{"formula": "Ni2Y2Te", "sg": "P-6m2", "case": "biaxially strained by +2% in the (0001) plane, cell otherwise fixed", "xc": "HSE06", "computed energy band gap [eV]": 0.00}
{"formula": "In2Ga3P2As3", "sg": "Imm2", "case": "+2% biaxial strain in the (001) plane", "xc": "PBEsol", "remark": "without LO-TO splitting", "maximum zone-center phonon frequency (no LO-TO splitting) [cm⁻¹]": 329}
{"formula": "HgCs2Se", "sg": "Fm-3m", "xc": "r2SCAN", "formation enthalpy [eV/atom]": -0.94}
{"formula": "HfFeIrIn", "sg": "F-43m", "case": "+1.2% biaxial strain in the (110) plane", "xc": "r2SCAN", "volume per atom [Å3/atom]": 16.2}
{"formula": "wurtzite ZnTe", "case": "+1.5% uniaxial deformation along [0001]", "xc": "r2SCAN", "energy relative to the unstrained structure [meV atom⁻¹]": 1.543, "σ (uniaxial, tension positive) [GPa]": 1.253}
{"formula": "AlGaSb2", "sg": "Pmn21", "xc": "PBEsol", "formation enthalpy [eV/atom]": -0.11}
{"formula": "AlTlMn4", "sg": "Cmmm", "xc": "r²SCAN+rVV10", "remark": "doubtful: the reference from which the result counts may be unsound", "formation enthalpy [eV/atom]": 0.48}
{"formula": "Ga2Rb2SiGe", "sg": "P-6m2", "case": "ε_biax = +3% in the (0001) plane", "xc": "BEEF-vdW", "remark": "without LO-TO splitting", "maximum zone-center phonon frequency (no LO-TO splitting) [cm⁻¹]": 267}
{"formula": "InZnCa4", "sg": "P4/mmm", "xc": "PBEsol", "resistivity–mean free path product in the basal plane [10⁻¹⁶ Ω m²]": 16.33, "ρλ figure of merit for c-axis transport [10⁻¹⁶ Ω m²]": 14.79, "ν (Hill average)": 0.234, "longitudinal wave speed cL in a polycrystal [km s⁻¹]": 4.028, "polycrystalline transverse sound velocity [km s⁻¹]": 2.374, "θD^el [K]": 250.8}
{"formula": "Mg2FeH6", "sg": "Fm-3m", "xc": "PBEsol", "remark": "without LO-TO splitting", "maximum zone-center phonon frequency (no LO-TO splitting) [cm⁻¹]": 1924, "experimental value": "highest zone-centre phonon 1873 cm⁻¹ (Raman and inelastic neutron scattering)"}
{"formula": "Ga2AlNAs2", "sg": "Imm2", "case": "+2.25% uniaxial deformation along [100]", "xc": "SevenNet-l3i5 (machine-learned potential)", "volume per atom [Å3/atom]": 18.6}
{"formula": "Ba2HFCl2", "sg": "P-4m2", "xc": "HSE06", "computed minimum vertical band gap [eV]": 5.116}
{"formula": "ScClIBr", "sg": "C2", "xc": "r²SCAN+rVV10", "volume per atom [Å3/atom]": 32.6}
{"formula": "CdCuLu", "sg": "P63/mmc", "xc": "optB88-vdW", "density of electronic states g(E) within roughly 0.2 eV on either side of the Fermi level [states/eV per atom]": 0.649}
{"formula": "TiGaSi", "sg": "Cmcm", "case": "-1.2% biaxial strain in the (001) plane", "xc": "r2SCAN", "lattice constant a [Å]": 3.602, "cell length b [Å]": 13.43, "lattice constant c [Å]": 3.645, "calculated density [g/cm^3]": 5.488, "average nearest-neighbour interatomic distance [Å]": 2.542, "shortest Ga–X distance (X in the first shell) [Å]": 2.564}
{"formula": "Ag3Pt", "sg": "Pm-3m", "xc": "WC", "volume per atom [Å3/atom]": 16.3}